Computed values

| Formula | Symmetry | System | Theory | Calculated E_gap [eV] | experimental value |
|---|---|---|---|---|---|
| CdZnSe₂ | P4̄m2 | +1% equibiaxial strain in (001) | rMGGAC | 2.08 | unstrained CdZnSe2 (alloy, F-43m): band gap 2.1 eV (experimental value quoted from Adachi's 2009 compilation) |
| TiSn₂ | I4/mcm | - | r²SCAN+D3(BJ)+SOC | 0.00 | - |
| CoAsO₄ | C2/m | +1.2% equibiaxial strain in (100) | r²SCAN+rVV10 | 1.81 | - |
| W₃MoS₅Se₃ | P3m1 | under uniaxial strain of -0.8% in the [112̄0] direction | B3LYP | 1.56 | - |